Computed values

Calculations on a (11-20) film of Ti (about 9 Å thick) with PBE yield an a of 4.643 Å, a unit cell dimension b of 5.080 Å, an average nearest-neighbor distance ⟨dNN⟩ of 2.761 Å and a separation of the outermost nuclei along the surface normal of 7.114 Å.
Calculations on Sn2SiGe3 (P3m1) with PBEsol yield an a of 4.190 Å and a c-axis lattice parameter of 10.28 Å.
With rev-vdW-DF2, we obtain for WSeTe (Pnnm) an a of 5.889 Å, a unit cell dimension b of 13.77 Å and a c-axis lattice parameter of 3.418 Å.
With PBE, we obtain for Ni7Co2Fe2Mn (Pmmm) an a of 3.531 Å, a unit cell dimension b of 3.591 Å and a c-axis lattice parameter of 10.59 Å.
With PBEsol, we obtain for 3R-InAgO2 an a of 3.275 Å and a c-axis lattice parameter of 18.83 Å. In experiments on it, a = 3.276, c = 18.875 Å (3-layer polytype, powder X-ray diffraction).
With PBEsol, we obtain for SnSi2Ge3 (Imm2) an a of 4.048 Å, a unit cell dimension b of 12.14 Å, a c-axis lattice parameter of 5.739 Å, a ρ of 4.625 g/cm³, an average nearest-neighbor distance ⟨dNN⟩ of 2.436 Å and a smallest separation between two non-hydrogen atoms of 2.402 Å.
Calculations on a Pb_In center (site 2 of 3) in ordered In0.6Ga0.4P0.6As0.4 (Cm) (on 1 of 9 sublattice sites) with PBE yield an a of 7.256 Å, a unit cell dimension b of 4.188 Å, a c-axis lattice parameter of 17.16 Å, an average bond length at the dopant site (4 nearest neighbors) of 2.719 Å and a relative variation of the volume per atom of 1.862 %.
Calculations on a Hf_Zr center in ZrS (Pmmn) (doped with 12.5% hafnium and biaxially strained by +1% in the (100) plane) with PBE yield an a of 3.548 Å, a unit cell dimension b of 3.643 Å, a c-axis lattice parameter of 5.591 Å, an average bond length at the dopant site (6 nearest neighbors) of 2.662 Å and a relative variation of the volume per atom of -0.569 %.
Calculations on a Hg_Zn center in ZnBa2Sb2 (C2/c) (on 1 of 6 sublattice sites) with PBEsol yield an a of 9.975 Å, a unit cell dimension b of 14.07 Å, a c-axis lattice parameter of 6.960 Å, an average bond length at the dopant site (4 nearest neighbors) of 2.883 Å and a relative variation of the volume per atom of 1.130 %.
With rev-vdW-DF2, we obtain for SnGeS3 (P2_1/c) an a of 7.241 Å, a unit cell dimension b of 10.11 Å, a c-axis lattice parameter of 6.902 Å, a ρ of 3.916 g/cm³, an average nearest-neighbor distance ⟨dNN⟩ of 2.324 Å and a ∠(a, c) of the conventional cell of 105.1 °. Experiment gives SnGeS3 (P21/c) b = 10.22, c = 6.873 Å (on the paper's own axes) and a density of 3.879 g/cm³ (monoclinic, calculated from X-ray cell).
With PBEsol, we obtain for MgAg2SiTe4 (C2) an a of 8.870 Å, a unit cell dimension b of 12.30 Å, a c-axis lattice parameter of 6.273 Å, a ρ of 5.342 g/cm³, an average nearest-neighbor distance ⟨dNN⟩ of 2.620 Å and a mean Si–neighbor distance (4 nearest neighbors) of 2.538 Å.
Calculations on D1a Ni4Mo with PBEsol yield an a of 5.650 Å, a c-axis lattice parameter of 3.511 Å, a ρ of 9.800 g/cm³, an average nearest-neighbor distance ⟨dNN⟩ of 2.500 Å and a closest atom–atom distance of 2.498 Å. Measurements on it find a = 5.731, c = 3.571 Å (ordered tetragonal).